[SevenNet-l3i5 (machine-learned potential)] TiWNb3Ru5 (Pm): volume = 15.8 Å³ per atom
[DFT-PBE] cubic perovskite BaZrO3, +1% [111] uniaxial strain: energy relative to the unstrained cell = 0.926 meV/atom, uniaxial stress, positive in tension = 2.114 GPa
[revPBE] cubic SrRuO3 (Pm-3m): magnetic moment = 0.29 μB per atom; vs experiment: SrRuO3 (orthorhombic): saturation moment per atom 0.28 μB (low temperature)
[r²SCAN+rVV10] orthorhombic RuS2 (Pnnm) (remark: doubtful: it includes the strain energy of another functional's geometry): energy relative to the pyrite structure = 38.52 meV/atom
[DFT-PBE] TaNb2N3 (Immm), at 6 GPa: volume = 10.6 Å³ per atom
[DFT-PBE] Mg2AsBr (R3m), at 4 GPa: lowest optical phonon at the zone centre (negative if imaginary) = 48.48 cm⁻¹
[Tersoff (force field)] 4H-SiC, P63mc symmetry prior to optimization: energy relative to the P3m1 structure = 0.00 meV/atom
[DFT-PBE] hexagonal MoTaTe4 (P-6m2): density of states at the Fermi level = 0.567 states/eV per atom
[PET-MAD-S 1.6 (machine-learned potential)] monoclinic NbMo3N4 (P2/m): volume = 10.2 Å³ per atom
[DFT (LDA)] rhombohedral Sc2InGa2N5 (R-3m), biaxial ε∥ = +2.25%, (0001) plane: volume = 10.8 Å³ per atom
[PET-OMat-S (machine-learned potential)] tetragonal BaNiSnTe4 (I-4): lowest optical phonon at the zone centre (negative if imaginary) = -25.52 cm⁻¹
[DFT-PBEsol] hexagonal WO3 (P6/mmm): lattice constant a = 7.407 Å, lattice constant c = 3.808 Å, density = 6.382 g/cm³, mean distance to the nearest neighbour = 1.906 Å; vs experiment: a = 7.298, c = 3.899 Å (powder, diffraction); WO3 (γ, monoclinic, distorted ReO3 type, P21/c): density 7.21 g/cm³ (295 K)
[PET-OMAD-S (machine-learned potential)] orthorhombic TiPtSi (Pnma), biaxial ε∥ = +1.6%, (001) plane: lowest optical phonon at the zone centre (negative if imaginary) = 74.16 cm⁻¹
[DFT-PBE] tetragonal PtIn2 (I4/mcm), using the PtTl2 cell parameters: shear modulus (Hill average) = 20.36 GPa, Young's modulus (Hill average) = 53.29 GPa, elastic constant C11 = 77.92 GPa, elastic constant C12 = 28.86 GPa, elastic constant C13 = 19.92 GPa, elastic constant C33 = 131.3 GPa
[TPSS] trigonal Hf2N2S (P-3m1): hole mass (harmonic mean over directions) = 0.409 m_e
[HSE06+D3(BJ)] trigonal Ga6P2NAs3 (P31m): theoretical band gap = 0.43 eV
[DFT-PBEsol] marcasite-type NiSb2, biaxial ε∥ = -0.8%, (010) plane: theoretical band gap = 0.00 eV
[DFT-PBEsol] trigonal Mg2ZnO3 (P-3m1): formation energy = -2.35 eV per atom
[DFT-PBEsol] tetragonal perovskite SrZrO3, biaxial ε∥ = -1.2%, (001) plane: energy relative to the unstrained cell = 3.931 meV/atom, mean in-plane stress, positive in tension = -3.607 GPa
[GW (G₀W₀@PBEsol)] NaCl-type MgSe: theoretical band gap = 3.00 eV; vs experiment: MgSe (zincblende, F-43m): band gap 4.0 eV
[HSE06@PBE] Ga3Al2B3N8 (Pmm2): theoretical band gap = 3.05 eV
[MACE-MPA-0 (machine-learned potential)] orthorhombic SrPbTiSnO6 (Pmm2): volume = 13.4 Å³ per atom
[PW91] TiRuO3 (R3c), at 2.5 GPa: theoretical band gap = 0.44 eV
[GFN1-xTB (tight binding)] Pb5CdSe6 (C2/m) (remark: without LO-TO splitting): highest zone-center phonon = 176 cm⁻¹